[r²SCAN+rVV10] Hg3PCl3 [P-3m1]: cell volume per atom = 26 A^3/atom
[r²SCAN+rVV10] GaSbCl₆ [P2₁/c, monoclinic]: cell volume per atom = 28 A^3/atom; vs experiment: volume 29.48 Å³/atom (diffraction)